1. orthorhombic potassium metavanadate (space group No. 57): hybrid DFT (HSE06) theoretical band gap 4.65 eV [experimental value: band gap = 3.1 eV (powder, 295 K, diffuse reflectance)]
2. La2NiS (space group C2/m): r2SCAN+rVV10 theoretical band gap 0.00 eV
3. Ag7CuCr8Hf8S32 (space group Fmm2): hybrid DFT (HSE06) theoretical band gap 1.61 eV
4. Ag8Cd3Zn12Ga8SnS32 (space group P1): r2SCANh theoretical band gap 2.05 eV
5. triclinic MnB11S12O54 (space group No. 1): hybrid DFT (HSE06) theoretical band gap 3.44 eV
6. MgCdGe2As4 (space group I-4), start: r²SCAN: GW (G₀W₀@r2SCAN) theoretical band gap 1.20 eV
7. triclinic Ti16AlBi7O44 (space group No. 1): r2SCANh theoretical band gap 3.49 eV
8. orthorhombic TiMg4N4 (space group No. 63): hybrid DFT (HSE06) theoretical band gap 3.11 eV
9. Mn6Co6Ga3Ge (space group R-3m): DFT (r2SCAN) theoretical band gap 0.00 eV
10. orthorhombic copper(II) sulfide: DFT (r2SCAN) theoretical band gap 0.00 eV
11. Zn2Ga2S5 (space group R3m): hybrid DFT (HSE06) theoretical band gap 0.50 eV
12. Rb16MnFe15F48 (space group Fmmm): r2SCAN+U theoretical band gap 3.45 eV